First-principles data

1. natalyite (NaVSi₂O₆): r²SCAN C33 288 GPa, C44 68.6 GPa, C66 99.4 GPa
2. B2 TiNi: rev-vdW-DF2 C33 183 GPa, C44 47.4 GPa, C66 47.4 GPa [observed: C44 = 40 GPa (B2)]
3. rock-salt LiBr: r²SCAN C33 48.0 GPa, C44 21.2 GPa, C66 21.2 GPa [observed: C44 = 19.1 GPa (rock salt, single crystal)]
4. LiF in No. 225: rev-vdW-DF2 C33 123 GPa, C44 62.3 GPa, C66 62.3 GPa [observed: C44 = 63 GPa (rock-salt, single crystal, 293 K)]
5. scheelite LiLuF₄: HSEsol C33 185 GPa, C44 44.2 GPa, C66 23.8 GPa
6. Fe3Al2Si3O12 in Ia-3d: HSE06 C33 303 GPa, C44 86.3 GPa, C66 86.3 GPa [observed: C44 = 94.4 GPa (almandine garnet, single crystal, 293 K, natural garnet)]
7. fcc Ca in Fm-3m: optB86b-vdW C33 22.5 GPa, C44 12.2 GPa, C66 12.2 GPa [observed: C44 = 16.3 GPa (fcc, single crystal, 295 K)]
8. zinc-blende CdSe in No. 216: revPBE C33 52.2 GPa, C44 21.2 GPa, C66 21.2 GPa
9. chalcopyrite ZnGeAs₂: PBE+D3 C33 101 GPa, C44 51.8 GPa, C66 50.9 GPa
10. crednerite (CuMnO₂): LAK C33 369 GPa, C44 32.4 GPa, C66 45.7 GPa
11. GdPdBi in F-43m: PBE C33 121 GPa, C44 35.1 GPa, C66 35.1 GPa
12. chalcopyrite ZnSnAs₂ in No. 122: MS2 C33 91.9 GPa, C44 44.4 GPa, C66 44.7 GPa
13. PbFCl-type BaClF: PBE+D3 C33 65.2 GPa, C44 19.4 GPa, C66 23.2 GPa [observed: C33 = 65.6 GPa (sound velocities), C44 = 20.4 GPa (sound velocities), C66 = 23.8 GPa (sound velocities)]
14. zircon-type LuPO₄: PBE C33 360 GPa, C44 76.4 GPa, C66 23.0 GPa [observed: C33 = 382 GPa (Brillouin scattering), C44 = 84.6 GPa (Brillouin scattering), C66 = 21.7 GPa (Brillouin scattering)]
15. rock-salt TiC: HSEsol C33 587 GPa, C44 208 GPa, C66 208 GPa [observed: C44 = 178.8 GPa]
16. cubic CdF₂: PBEsol C33 183 GPa, C44 20.4 GPa, C66 20.4 GPa [observed: C44 = 22 GPa (fluorite, single crystal, 295 K)]
17. K₂Hg(CN)₄ in No. 227: LDA C33 27.2 GPa, C44 1.9 GPa, C66 1.9 GPa
18. MAX-phase Ti₂GeC: revPBE+D3 C33 335 GPa, C44 147 GPa, C66 119 GPa
19. rock-salt CsF in Fm-3m: rev-vdW-DF2 C33 51.8 GPa, C44 7.1 GPa, C66 7.1 GPa [observed: C44 = 7.58 GPa (rocksalt)]
20. zircon-type ErVO₄: PBE+D3 C33 311 GPa, C44 46.7 GPa, C66 19.4 GPa [observed: C33 = 313 GPa (Brillouin scattering), C44 = 50.1 GPa (Brillouin scattering), C66 = 17.7 GPa (Brillouin scattering)]
21. V₂AlC MAX phase in No. 194: HSEsol C33 364 GPa, C44 170 GPa, C66 145 GPa
22. NH₄Cl phase III: revTPSS C33 43.6 GPa, C44 11.7 GPa, C66 11.7 GPa
23. Ni3Sn4 in C2/m: BLYP C33 116 GPa, C44 44.5 GPa, C66 36.2 GPa
24. spherocobaltite (CoCO₃): revPBE+D3 (remark: D3 may have made this false) C33 146 GPa, C44 48.6 GPa, C66 64.8 GPa